{"formula": "Mn", "sg": "I4̄3m, #217", "experiment": "volume 12.21 Å³/atom (298 K, diffraction)", "xc": "r2SCAN", "volume [Å³/atom]": 14.3}
{"formula": "tavorite-type LiCo(SO₄)F", "xc": "r²SCAN+U", "volume [Å³/atom]": 11.1}
{"formula": "alpha-BaZr(PO₄)₂", "sg": "C2/m, #12", "xc": "r2SCAN", "volume [Å³/atom]": 15.0}
{"formula": "La₃Y₁₃O₂₄", "sg": "C2, #5", "xc": "r2SCAN", "volume [Å³/atom]": 15.6}
{"formula": "chalcopyrite BeSiP₂", "xc": "r2SCAN", "volume [Å³/atom]": 16.7}
{"formula": "LaAlO₃", "sg": "Imma, #74", "experiment": "LaAlO3 (Pm-3m): volume 11.11 Å³/atom (diffraction)", "xc": "r2SCAN", "volume [Å³/atom]": 10.9}
{"formula": "kukharenkoite-(La) (Ba₂La(CO₃)₃F)", "experiment": "volume 13.68 Å³/atom (diffraction)", "xc": "r2SCAN", "volume [Å³/atom]": 13.7}
{"formula": "CaHgO₂", "sg": "R3̄m, #166", "xc": "r2SCAN", "volume [Å³/atom]": 17.2}
{"formula": "EuCuSeF", "sg": "P4/nmm", "experiment": "volume 18.14 Å³/atom (diffraction)", "xc": "r2SCAN", "volume [Å³/atom]": 17.7}
{"formula": "LiN₃·H₂O", "sg": "P6₃/mcm, #193", "experiment": "volume 9.86 Å³/atom (diffraction)", "xc": "r2SCAN", "volume [Å³/atom]": 9.5}
{"formula": "Sr₄MoO₆", "sg": "C2/c, #15", "xc": "r²SCAN+U", "volume [Å³/atom]": 15.2}
{"formula": "Sr₃Ni₂O₅", "sg": "Immm, #71", "xc": "r²SCAN+U", "volume [Å³/atom]": 13.6}
{"formula": "CaCuN", "sg": "P4₂/mmc, #131", "xc": "r2SCAN", "volume [Å³/atom]": 15.1}
{"formula": "In2Te2S", "sg": "C2/m", "xc": "r²SCAN+rVV10", "volume [Å³/atom]": 34.8}
{"formula": "Tl₂HgSnSe₄", "sg": "I4̄2m, #121", "xc": "r²SCAN+rVV10", "volume [Å³/atom]": 27.9}
{"formula": "Pd(BF₄)F", "sg": "P4/n, #85", "xc": "r2SCAN", "volume [Å³/atom]": 12.5}
{"formula": "Ca₃CuRhO₆", "sg": "C2/c, #15", "experiment": "volume 12.17 Å³/atom (diffraction)", "xc": "r2SCAN", "volume [Å³/atom]": 12.1}
{"formula": "NaFe(SO₄)F·2H₂O", "sg": "P2₁/m, #11", "xc": "r²SCAN+U", "volume [Å³/atom]": 10.0}
{"formula": "ordered Cs₀.₅Li₀.₅F", "sg": "C2/c, #15", "experiment": "volume 17.88 Å³/atom (diffraction)", "xc": "r2SCAN", "volume [Å³/atom]": 17.7}
{"formula": "Tl₆HgBr₈", "sg": "R3̄, #148", "xc": "r²SCAN+rVV10", "volume [Å³/atom]": 33.9}
{"formula": "sillenite-type Bi₁₂SiO₂₀", "experiment": "volume 15.63 Å³/atom (diffraction)", "xc": "r2SCAN", "volume [Å³/atom]": 16.6}
{"formula": "Ag₂SiTe₃", "sg": "Cc, #9", "xc": "r²SCAN+rVV10", "volume [Å³/atom]": 29.7}
{"formula": "zinc-blende MnSe", "experiment": "volume 24.64 Å³/atom (diffraction)", "xc": "r2SCAN", "volume [Å³/atom]": 24.9}
{"formula": "Ag₂AlSbTe₄", "sg": "I4̄, #82", "xc": "r²SCAN+rVV10", "volume [Å³/atom]": 33.4}